DFT results

r2SCAN meta-GGA gives Li$_2$PtSi$_3$ (#63) a theoretical E$_{gap}$ of 0.00 eV. HSE06 hybrid DFT predicts that BiCuO$_2$ (#166) has a theoretical E$_{gap}$ of 1.66 eV. HSE06 hybrid DFT predicts that Al$_2$H$_3$F$_3$ (#155) has a theoretical E$_{gap}$ of 5.53 eV. r2SCAN meta-GGA predicts that MgNi$_2$Ga (#225) has a theoretical E$_{gap}$ of 0.00 eV. HSE06 hybrid DFT predicts that ErLuCl$_6$ (#15) (remark: 4f levels left out) has a theoretical E$_{gap}$ of 6.13 eV. HSE06 hybrid DFT gives WSiO$_5$ (#85) a theoretical E$_{gap}$ of 4.81 eV. HSE06 hybrid DFT predicts that ringwoodite (Mg$_2$SiO$_4$) has a theoretical E$_{gap}$ of 6.99 eV. In the lab, Mg2SiO4 (forsterite, Pnma) shows a band gap of 8.7 eV (300 K, normal-incidence specular reflectance). r2SCAN meta-GGA gives KLu$_2$AgS$_4$ (#160) a theoretical E$_{gap}$ of 2.22 eV. r2SCAN meta-GGA predicts that Cs$_2$SiTe$_3$ (#12) has a theoretical E$_{gap}$ of 1.38 eV. HSE06 hybrid DFT gives NbS$_2$Br$_2$ (#2) a theoretical E$_{gap}$ of 2.43 eV. r2SCAN meta-GGA gives Ni3Sb (Pmmn) a theoretical E$_{gap}$ of 0.00 eV. DD-r2SCANH with spin-orbit coupling predicts that Rb$_3$TlCl$_4$ (#229) has a theoretical E$_{gap}$ of 5.22 eV. HSE06 hybrid DFT predicts that RbSn2Cl5 (I4/mcm) has a theoretical E$_{gap}$ of 3.78 eV. DD-r2SCANH with spin-orbit coupling gives RbScO$_2$ (#194) a theoretical E$_{gap}$ of 6.32 eV. r2SCAN meta-GGA gives PbAs$_2$O$_6$ (#162) a theoretical E$_{gap}$ of 3.02 eV. r2SCAN meta-GGA gives CaMgGa$_2$C$_6$ (#183) a theoretical E$_{gap}$ of 0.00 eV. an optimally tuned hybrid with spin-orbit coupling predicts that chalcopyrite CuGaTe$_2$ (#122) has a theoretical E$_{gap}$ of 1.25 eV. In the lab, CuGaTe2 (I-42d) shows a band gap of 1.24 eV (at about 300 K). evGW0 predicts that BaSb$_2$O$_6$ (#162) has a theoretical E$_{gap}$ of 5.75 eV. r2SCAN+rVV10 predicts that RbBeAs (#194) has a theoretical E$_{gap}$ of 1.04 eV. r2SCAN meta-GGA gives half-Heusler NbCoSb (F-43m) a theoretical E$_{gap}$ of 0.00 eV. HSE06 hybrid DFT gives LuSF (#166) a theoretical E$_{gap}$ of 3.55 eV. HSE06 hybrid DFT predicts that Rb2SF6 (Fm-3m) has a theoretical E$_{gap}$ of 5.07 eV. HSE06 hybrid DFT gives Li2CdCl4 (R-3m) a theoretical E$_{gap}$ of 4.11 eV. HSE06 hybrid DFT gives calcite CaCO$_3$ a theoretical E$_{gap}$ of 7.13 eV.